Calculated properties

formula, space group, case, theory, remark, calculated band-gap energy [eV], measured
(100) tetragonal BaMgBiF surface, P4/nmm, film 13.9 angstroms in thickness, HISS+SOC, -, 1.21, "bulk BaMgBiF (LaOAgS-type (1111) tetragonal, P4/nmm): band gap 0.9 eV (powder, diffuse reflectance)"
(010) monoclinic RuSnSe surface, P21/c, film 9.4 angstroms in thickness, DFT-HSE06, -, 0.00, -
TiTa, Cmmm, -, HISS, -, 0.00, -
monoclinic Sr2SeI2, C2/m, -, HSE06+D3(BJ), -, 3.77, -
(100) tetragonal LaIrSn3 surface, I4mm, film 4.8 angstroms in thickness, DFT-HSE06, -, 0.00, -
(101) tetragonal Hf4ZnGa surface, P4/mcc, film 4.0 angstroms in thickness, HSE03, -, 0.00, -
(11-20) hexagonal CaHg2 surface, P6/mmm, film 12.2 angstroms in thickness, TASK, -, 0.00, -
Zn2Sn2AsP2Sb, P1, -, r2SCANh, -, 0.98, -
LuNi, -, "(010) film, thickness ≈ 8 Å, La substituted for the outermost Lu", DFT-HSE06, -, 0.00, -
(110) tetragonal CrRh surface, P4/mmm, film 5.5 angstroms in thickness, PBEsol+DMFT, -, 0.00, -
(100) triclinic ScSeS surface, P-1, film 11.2 angstroms in thickness, DFT-HSE06, -, 1.58, -
orthorhombic GeO, Pca21, "sheet, 2 layers thick", TM, -, 2.35, -
(110) tetragonal HfNbTi3C5 surface, I4mm, film 8.8 angstroms in thickness, DFT-HSE06, -, 0.00, -
(001) cubic WPd12 surface, Im-3, film 11.0 angstroms in thickness, HSEsol, -, 0.00, -
tetragonal MnAg3S4, I-42m, -, DFT (LDA), -, 0.00, -
orthorhombic CoB, Cmcm, -, DFT-HSE06, -, 0.00, "CoB (Pnma): band gap 0 eV (a metal, no gap)"
(100) monoclinic Mg7In2Ga2 surface, C2/m, film 6.8 angstroms in thickness, DFT-PBEsol, -, 0.00, -
(100) tetragonal Cs2CuAuI6 surface, I4/mmm, film 16.1 angstroms in thickness, HISS, -, 1.88, -
(0001) hexagonal Mg3Hf3Zr surface, P63/m, film 12.3 angstroms in thickness, N12, -, 0.00, -
orthorhombic CuNiAl3, Cmcm, -, HISS, doubtful: it relaxed to a cell whose proportions differ from the given one's by over 8%, 0.00, -
Au2Al, Cmc21, "(010) surface, 17.7 Å film", DFT-HSE06, -, 0.00, "bulk Au2Al (phase not stated): band gap 0 eV (metallic, no gap)"
ZnGa2S2TeSe, P1, -, DD-RSH-CAM, -, 2.63, -
orthorhombic VPd2, Immm, -, PBEsol+SOC, -, 0.00, -
(101) scheelite CaWO4 surface, -, film 14.2 angstroms in thickness, HISS, -, 6.69, -
tetragonal Rh2Zn, I4/mmm, -, v2-sregTM, -, 0.00, -
(010) monoclinic Mg2Nb2O7 surface, C2/m, film 4.4 angstroms in thickness, N12-SX, -, 5.46, -
Sr2SbBr, -, "(001) film, ≈10-Å-thick layer, film plane {100} in the underlying cubic frame, outermost Sb exchanged for As", HISS, -, 1.89, -
(010) monoclinic Cu2I3 surface, Cc, film 18.4 angstroms in thickness, DFT-HSE06, -, 0.00, -
(0001) hexagonal Ba3Sr3Ca surface, P63/m, film 10.3 angstroms in thickness, DFT-HSE06, -, 0.00, -
cotunnite-type ZrO2, -, -, DFT-HSE06, -, 4.41, ZrO2 (P21/c): band gap 5.5 eV
MoNiCu2, P4mm, "(110) surface, 3.7 Å film", MS-PBEl, -, 0.00, -
Nb2VMo, F-43m, "(110) surface, 8.9 Å film", WC, -, 0.00, -